formula & symmetry & functional & result & measured \\
\hline
monoclinic Gd$_{2}$O$_{3}$ & C2/m, monoclinic & PBEsol & a-axis length 14.00 angstrom; unit-cell parameter b 3.543 angstrom; unit cell dimension c 8.694 angstrom; mass density 8.505 g/cm^3; mean nearest-neighbor separation 2.260 angstrom; angle β between the conventional lattice vectors a and c 100.0 ° & a = 14.07, b = 3.57, c = 8.75 Å (monoclinic, powder XRD, on the paper's own axes), density = 8.298 g/cm³ (monoclinic) \\
Mn3CuZn4 & Cmmm & PBEsol & a-axis length 6.917 angstrom; unit-cell parameter b 7.702 angstrom; unit cell dimension c 3.799 angstrom; mass density 8.037 g/cm^3; mean nearest-neighbor separation 2.563 angstrom; minimum distance from Cu to its nearest neighbors 2.546 angstrom & - \\